{"compound": "Ta2Si", "space_group": "I4/mcm", "system": "+1.5% biaxial strain in the (001) plane", "method": "HSE06", "cell volume per atom [Å3/atom]": 16.3}
{"compound": "tetragonal NiPtAl₄", "space_group": "#123", "method": "SevenNet-0 (machine-learned potential)", "cell volume per atom [Å3/atom]": 16.3}
{"compound": "rhombohedral Ti₃Mo₃IrCu", "space_group": "#146", "method": "r2SCAN", "cell volume per atom [Å3/atom]": 15.1}
{"compound": "FrK4Br5", "space_group": "Immm", "system": "+3.6% uniaxial strain along [010]", "method": "r2SCAN+D3(BJ)", "cell volume per atom [Å3/atom]": 39.7}
{"compound": "MoSi2-type Au₂Al", "method": "MACE-MPA-0 (machine-learned potential)", "cell volume per atom [Å3/atom]": 16.9}
{"compound": "PbSnS2", "space_group": "R-3m", "method": "PET-OMat-S (machine-learned potential)", "cell volume per atom [Å3/atom]": 26.0}
{"compound": "monoclinic AlGa₂PSb₂", "space_group": "#8", "method": "HSE06", "cell volume per atom [Å3/atom]": 26.1}
{"compound": "cubic Ti₃AlC", "space_group": "#221", "system": "+2.4% biaxial strain in the (001) plane", "method": "PBEsol", "cell volume per atom [Å3/atom]": 14.7}
{"compound": "rhombohedral WMoO₆", "space_group": "#160", "method": "ωB97X", "cell volume per atom [Å3/atom]": 14.2}
{"compound": "fluorite-type LaH2", "space_group": "Fm-3m", "method": "LDA", "cell volume per atom [Å3/atom]": 14.3, "measured": "volume = 15.09 Å³/atom (diffraction)"}
{"compound": "monoclinic AlVO₄", "space_group": "#13", "system": "at 3 GPa", "method": "PET-OMat-S (machine-learned potential)", "cell volume per atom [Å3/atom]": 9.3}
{"compound": "monoclinic Bi₂Sb₂SSeTe₄", "space_group": "#8", "method": "MACE-MPA-0+D3(BJ) (machine-learned potential)", "cell volume per atom [Å3/atom]": 30.3}
{"compound": "In5GaAs2Sb4", "space_group": "C2", "method": "SOGGA", "cell volume per atom [Å3/atom]": 31.0}
{"compound": "trigonal Mg₂Zn₂SSe₃", "space_group": "#156", "method": "HSE06", "cell volume per atom [Å3/atom]": 23.9}
{"compound": "SrAg5", "space_group": "P6/mmm", "system": "+3% biaxial strain in the (11-20) plane", "method": "optB88-vdW", "cell volume per atom [Å3/atom]": 22.6, "measured": "unstrained SrAg5 (P6/mmm): volume = 21.29 Å³/atom (diffraction)"}
{"compound": "Lu3ScIn4", "space_group": "I4/mmm", "method": "PBEsol", "cell volume per atom [Å3/atom]": 23.3}